{"formula": "Rb2TeS2", "sg": "Cmc21, no. 36", "xc": "DFT-PBEsol", "remark": "doubtful", "average electronic part of the relative permittivity": 6.779, "zero-frequency electronic refractive index (directional average)": 2.604}
{"formula": "HfZrSiGeO8", "sg": "I-4m2", "xc": "DFT (LDA)", "average electronic part of the relative permittivity": 4.207, "zero-frequency electronic refractive index (directional average)": 2.051, "linear birefringence (e-ray index minus o-ray index)": 0.074}
{"formula": "Mg2Si2PSb3", "sg": "C2, no. 5", "xc": "DFT-r2SCAN", "remark": "doubtful", "average electronic part of the relative permittivity": 10.49, "zero-frequency electronic refractive index (directional average)": 3.240}
{"formula": "cesium silver iodide (Cs4AgI3)", "sg": "Cmmm, no. 65", "case": "8 GPa", "xc": "DFT-PBEsol", "remark": "doubtful: two programs disagree under PBEsol", "average electronic part of the relative permittivity": 5.600, "zero-frequency electronic refractive index (directional average)": 2.366}
{"formula": "Rh2Hf2AsP", "sg": "P-4m2, no. 115", "xc": "DFT-PBEsol", "remark": "doubtful", "average electronic part of the relative permittivity": 16.90, "zero-frequency electronic refractive index (directional average)": 4.111}
{"formula": "Ag6TaNbS8", "sg": "P-4m2", "xc": "r2SCAN+D3(BJ)", "average electronic part of the relative permittivity": 4.693, "zero-frequency electronic refractive index (directional average)": 2.166}
{"formula": "Al4InAs4Sb", "sg": "I-4m2, no. 119", "case": "cell parameters taken from GaAl4As4Sb", "xc": "DFT-PBEsol", "remark": "doubtful", "average electronic part of the relative permittivity": 10.65, "zero-frequency electronic refractive index (directional average)": 3.264}
{"formula": "AgNa3Br3I", "sg": "Cm, no. 8", "xc": "DFT-r2SCAN", "average electronic part of the relative permittivity": 2.651, "zero-frequency electronic refractive index (directional average)": 1.628}
{"formula": "potassium sodium vanadium oxide (KNa2VO8)", "sg": "I-42m, no. 121", "xc": "DFT-r2SCAN", "average electronic part of the relative permittivity": 2.920, "zero-frequency electronic refractive index (directional average)": 1.709}
{"formula": "Mg2Sr3BaAs2P2", "sg": "Cm, no. 8", "xc": "DFT-PBEsol", "remark": "doubtful", "average electronic part of the relative permittivity": 8.790, "zero-frequency electronic refractive index (directional average)": 2.965}
{"formula": "BiRbSeTe", "sg": "R3m, no. 160", "xc": "DFT-PBEsol", "remark": "doubtful", "average electronic part of the relative permittivity": 10.54, "zero-frequency electronic refractive index (directional average)": 3.247}
{"formula": "sodium cadmium tin selenide (Na2CdSnSe4)", "sg": "I-4, no. 82", "xc": "DFT-PBEsol", "average electronic part of the relative permittivity": 5.525, "zero-frequency electronic refractive index (directional average)": 2.351}
{"formula": "cesium rubidium vanadium oxide (CsRb2VO4)", "sg": "I-42m, no. 121", "case": "2.5 GPa", "xc": "BLYP", "average electronic part of the relative permittivity": 2.972, "zero-frequency electronic refractive index (directional average)": 1.724, "linear birefringence (e-ray index minus o-ray index)": 0.000}
{"formula": "AlGaB2P4", "sg": "Amm2, no. 38", "xc": "DFT-PBEsol", "remark": "doubtful", "average electronic part of the relative permittivity": 10.77, "zero-frequency electronic refractive index (directional average)": 3.282}
{"formula": "ordered Mg0.6Zn0.4Te", "sg": "I-4m2, no. 119", "case": "uniaxial strain ∥ [001]: +2.25%", "xc": "DFT-PBEsol", "average electronic part of the relative permittivity": 6.831, "zero-frequency electronic refractive index (directional average)": 2.614}
{"formula": "Cu2CaSiO4", "sg": "I-42m, no. 121", "xc": "DFT-r2SCAN", "remark": "doubtful", "average electronic part of the relative permittivity": 4.288, "zero-frequency electronic refractive index (directional average)": 2.071}
{"formula": "rubidium potassium copper phosphide (RbK2Cu3P2)", "sg": "R-3m, no. 166", "xc": "r2SCAN+D4", "average electronic part of the relative permittivity": 6.796, "zero-frequency electronic refractive index (directional average)": 2.607}
{"formula": "In2Te5", "sg": "I4/m", "case": "-4.5% biaxial strain in the (001) plane", "xc": "DFT-PBEsol", "remark": "doubtful", "average electronic part of the relative permittivity": 21.63, "zero-frequency electronic refractive index (directional average)": 4.651}
{"formula": "CsYTe2", "sg": "P63/mmc", "xc": "AK13", "average electronic part of the relative permittivity": 5.109, "zero-frequency electronic refractive index (directional average)": 2.260}
{"formula": "cesium rubidium lithium iodide (CsRbLi3I5)", "sg": "Cm, no. 8", "xc": "DFT-PBEsol", "average electronic part of the relative permittivity": 3.413, "zero-frequency electronic refractive index (directional average)": 1.847}
{"formula": "Ba2HfS4", "sg": "I4/mmm", "xc": "DFT-PBEsol", "remark": "doubtful", "average electronic part of the relative permittivity": 7.289, "zero-frequency electronic refractive index (directional average)": 2.700}
{"formula": "Zn2SnO4", "sg": "I41/amd", "case": "at 9 GPa", "xc": "DFT-PBEsol", "remark": "doubtful", "average electronic part of the relative permittivity": 5.467, "zero-frequency electronic refractive index (directional average)": 2.338, "experiment": "Zn2SnO4 (Fd-3m): electronic permittivity = 4.06 (film, optical reflectance); Zn2SnO4 (Fd-3m) at ambient pressure: refractive index = 2"}
{"formula": "enargite-type Cu3PS4", "case": "+1.6% biaxial strain parallel to (001), zero out-of-plane strain", "xc": "DFT-PBEsol", "remark": "doubtful", "average electronic part of the relative permittivity": 10.35, "zero-frequency electronic refractive index (directional average)": 3.217}
{"formula": "BeCd2SeTe2", "sg": "Imm2, no. 44", "xc": "DFT-PBEsol", "remark": "doubtful", "average electronic part of the relative permittivity": 8.632, "zero-frequency electronic refractive index (directional average)": 2.938}
{"formula": "PbSrBa2Te3S", "sg": "Pm, no. 6", "xc": "DFT-r2SCAN", "average electronic part of the relative permittivity": 6.452, "zero-frequency electronic refractive index (directional average)": 2.540}
{"formula": "Li3H3N2", "sg": "Pm, no. 6", "xc": "DFT (LDA)", "average electronic part of the relative permittivity": 3.402, "zero-frequency electronic refractive index (directional average)": 1.845}
{"formula": "copper zinc hafnium sulfide (Cu2ZnHfS4)", "sg": "I-42m, no. 121", "case": "+0.8% (001) biaxial strain", "xc": "DFT-PBEsol", "remark": "doubtful", "average electronic part of the relative permittivity": 8.602, "zero-frequency electronic refractive index (directional average)": 2.933}
{"formula": "Ba2Au2Na2Te3Se", "sg": "P1, no. 1", "xc": "DFT-r2SCAN", "average electronic part of the relative permittivity": 5.534, "zero-frequency electronic refractive index (directional average)": 2.353}
{"formula": "Mg4CsPAs2", "sg": "P4/mmm, no. 123", "case": "-2% (100) biaxial strain", "xc": "DFT-PBEsol", "remark": "doubtful", "average electronic part of the relative permittivity": 7.617, "zero-frequency electronic refractive index (directional average)": 2.760}
{"formula": "calcium mercury bromide (CaHgBr2)", "sg": "R-3m, no. 166", "xc": "DFT (LDA)", "average electronic part of the relative permittivity": 3.458, "zero-frequency electronic refractive index (directional average)": 1.859, "linear birefringence (e-ray index minus o-ray index)": -0.065, "frequency of the lowest Γ-point optical mode (negative values denote imaginary frequencies) [cm⁻¹]": 26.28}
{"formula": "LuRb3Br5Cl", "sg": "P1, no. 1", "xc": "r2SCAN+D4", "average electronic part of the relative permittivity": 2.592, "zero-frequency electronic refractive index (directional average)": 1.610}
{"formula": "CdPb4STe4", "sg": "R3m, no. 160", "xc": "DFT-PBEsol", "remark": "doubtful", "average electronic part of the relative permittivity": 25.91, "zero-frequency electronic refractive index (directional average)": 5.090}